First-principles data

Al2SiO5 (C2/c)
functional: HSE06
atomic volume: 8.4 Å³/atom
observed: Al2SiO5 (P-1): volume = 9.17 Å³/atom (298 K, diffraction)

Ca5Hg6O11 (Cmcm)
functional: r²SCAN0
atomic volume: 20.9 Å³/atom

Sr2BiScO6 (P21/c, monoclinic)
functional: r2SCAN
atomic volume: 13.8 Å³/atom

Nb2Mo2O11 (P-1, triclinic)
functional: r²SCAN+U
atomic volume: 14.1 Å³/atom